Simulation summary

Compound & Space group & System & measured & Functional & Result \\
\hline
NbTa$_{15}$Sr$_8$O$_{48}$ & P1, no. 1 & (1-10) facet & - & DFT-r2SCAN & surface energy γ 1.24 J/m^2 \\
Pb23TiSn8Te32 & Cm & - & - & r2SCAN+rVV10 & theoretical E$_{gap}$ 0.09 eV \\
YVO4 & I41/amd & - & volume = 13.28 Å³/atom (diffraction) & DFT-r2SCAN & volume 13.3 Å^3/atom \\
Sc$_5$O$_6$ & C2/m, no. 12 & (001) facet & - & r2SCAN+rVV10 & work function Φ 3.33 eV \\